DFT results

Formula  Symmetry  Case  experiment  Functional  Remark  Result
Zn4Th  I4/mmm  -  volume 18.91 Å³/atom (diffraction)  DFT (PBEsol)  -  average volume per atom 18.0 Å^3/atom
Sn4IrLi  Fmmm  Cu-on-Li substitution, 1-in-4 replacement  -  DFT (PBEsol)  -  near-Fermi-level density of states (DOS, window half-width ≈ 0.4 eV) 0.250 states/eV per atom
B2PAs  Cm  neutral As-on-P antisite defect, 36-atom supercell under +1.2% (10-10) biaxial strain ({211} of the parent cubic lattice), pure-element chemical potentials  -  HSE06 hybrid DFT  doubtful: it includes the strain energy of another functional's geometry  energy of formation 0.58 eV
SrZn3  Pmmn  -  -  r2SCAN meta-GGA  -  near-Fermi-level density of states (DOS, window half-width ≈ 0.2 eV) 0.388 states/eV per atom
Y5GaAl4  P4/mmm  -  -  DFT-LDA  doubtful: it includes the strain energy of another functional's geometry  E_f -0.49 eV/atom
W2C (ditungsten carbide)  P-31m  Ti-on-W substitution, 1-in-18 replacement  -  r2SCAN meta-GGA  -  ΔE_sub -2.05 eV
GeSi4C2  Cm  neutral Si vacancy (site 6 of 8), 42-atom cell, from the pure elements  -  DFT-LDA  doubtful: it includes the strain energy of another functional's geometry  energy of formation -0.47 eV
Cr3Hf4C2N5  R3m  Zr-on-Hf substitution (site 3 of 4), 25% Zr substitution  -  DFT (PBEsol)  -  a-axis length 3.141 Å; cell parameter along the c axis 50.84 Å; mean distance between the dopant and its 6 nearest neighbours 2.260 Å; ΔV_atom/V_atom 0.558 %
Ta3Zr2Si4  P2_1/c  neutral missing Si atom (next to 1 Si, 5 Ta and 3 Zr), supercell size: 36 atoms, reference: pure elements  -  HSE06 hybrid DFT  doubtful: it includes the strain energy of another functional's geometry  energy of formation 2.91 eV
LaYPS  R3m  (11-20) surface, 6.1 Å film  -  HSE06 hybrid DFT  doubtful: it includes the strain energy of another functional's geometry  γ_surf 1.29 J/m2
BiSnTe3  P-31m  -  -  revPBE0  -  computed band gap 1.14 eV
V3WO8  Immm  -  -  PET-OMat-S (machine-learned potential)  -  K0 198 GPa
Bi2FeMgO6  R3  -  -  r2SCAN meta-GGA  -  a-axis length 5.547 Å; cell parameter along the c axis 13.77 Å
Ag2HgGeS2Se2  C2  neutral Se-on-S antisite, 32-atom cell, from the pure elements  -  r2SCAN meta-GGA  -  energy of formation 0.15 eV
Pb4STe2Se  I4/mmm  -  -  r2SCAN meta-GGA  -  E_f -0.55 eV/atom
Sn2Zn3Ni2  P6_3/mmc  neutral missing Zn atom (9-fold site), simulation box of 42 atoms  -  r2SCAN+rVV10  -  near-Fermi-level density of states (DOS, window half-width ≈ 0.4 eV) 0.311 states/eV per atom
MgV4GaC2  P-6m2  (11-20) surface, 4.4 Å film  -  HSE06 hybrid DFT  -  electron work function 3.80 eV
VSe2 (vanadium diselenide)  Cmce  atomically thin sheet, 1-layer  -  HSE06+D3(BJ)  -  computed band gap 0.87 eV
GaZn2AgS4  -  slab cut parallel to the (100) plane, approximately 11 Å in thickness, {110}-oriented with respect to the parent tetragonal axes  -  HISS+SOC  -  computed minimum vertical band gap 3.172 eV
AlInPd4La2  P-3m1  -  -  r2SCAN meta-GGA  -  near-Fermi-level density of states (DOS, window half-width ≈ 0.2 eV) 0.502 states/eV per atom
perovskite calcium stannate  -  Bi-on-Ca substitution, 1-in-8 replacement  -  r2SCAN meta-GGA  -  ΔE_sub 6.40 eV
Ga3P2As  R3  Sb-on-As substitution (site 1 of 2), 1-in-4 replacement  -  HSE06 hybrid DFT  -  computed widest DOS gap near the Fermi level EF 1.619 eV; computed HOMO-LUMO energy gap ΔEHL 1.619 eV
Al5Ni2Ti  P2/m  -  -  r2SCAN meta-GGA  -  a-axis length 4.597 Å; cell length b 5.555 Å; cell parameter along the c axis 4.628 Å
Mo3WS4Se2Te2  P3m1  neutral Se-on-S antisite defect (site 1 of 4), supercell size: 36 atoms, reference: pure elements  -  r2SCAN+D3(BJ)  -  energy of formation 0.43 eV